trigonal MgPtTeO₆ (space group P-31c)
functional: r2SCAN
volume per atom: 11.3 Å3/atom

tetragonal SnMoO₄ (space group I4₁md)
functional: r2SCAN
volume per atom: 11.8 Å3/atom

NiAs-type BeTe (space group P6₃/mmc)
functional: r2SCAN
volume per atom: 19.4 Å3/atom

orthorhombic PbReO₄Cl (space group Pmn2₁)
functional: r2SCAN
volume per atom: 17.4 Å3/atom
experiment: volume 17.10 Å³/atom (173 K, diffraction)

orthorhombic Sr₂Zn₃O₅ (space group Immm)
functional: r2SCAN
volume per atom: 12.9 Å3/atom

tetragonal Pr₂BiO₂ (space group I4/mmm)
functional: r2SCAN
volume per atom: 23.1 Å3/atom

cubic CoZr₆Cl₁₅ (space group Im-3m)
functional: r2SCAN
volume per atom: 24.6 Å3/atom

cubic MgTiRhGa (space group F-43m)
functional: r2SCAN
volume per atom: 14.9 Å3/atom

monoclinic MgZn₂Se₃ (space group Cc)
functional: r2SCAN
volume per atom: 23.9 Å3/atom

orthorhombic BaMgTe₂O₇ (space group Ama2)
functional: r2SCAN
volume per atom: 14.2 Å3/atom
experiment: volume 14.04 Å³/atom (296 K, diffraction)

tetragonal Ba₇SrTi₈O₂₄ (space group I4mm)
functional: r2SCAN
volume per atom: 12.8 Å3/atom

monoclinic Ba₄LaIr₃O₁₂ (space group C2/m)
functional: r2SCAN
volume per atom: 15.3 Å3/atom